First-principles data

Ta2GaC MAX phase in P63/mmc | r²SCAN | magnetization M: 0.00 μ_B/atom
LuOs2SiC in Cmcm | r²SCAN | ΔE_f: -0.54 eV atom⁻¹
CsNi3In5 in P6/mmm | r²SCAN+rVV10 | G-modulus: 23 GPa | Young modulus: 57 GPa
Y3O3TeI in P4/nmm | r²SCAN | volume per atom: 21.2 Å3/atom
FeB-type YNi, elements: metals | r²SCAN (remark: another defect is cheaper) | lowest energy change on exchanging the positions of two dissimilar atoms: 4.22 eV
VO2 (vanadium dioxide) in Pbca | r²SCAN | volume per atom: 10.2 Å3/atom [experiment: VO2 (P21/c): volume = 9.84 Å³/atom (diffraction)]
GeSi4Br2 in P-3m1 | r²SCAN+D4 | ΔE_f: -0.27 eV atom⁻¹
Y7CdGa16(100) surface in Amm2 | r²SCAN | surface energy per unit area: 1.32 J/m^2